Calculated properties

| Crystal | Functional | Atomic volume [A^3/atom] | observed |
|---|---|---|---|
| hexagonal copper(II) selenide | r2SCAN+rVV10 | 19.6 | volume 19.31 Å³/atom (diffraction) |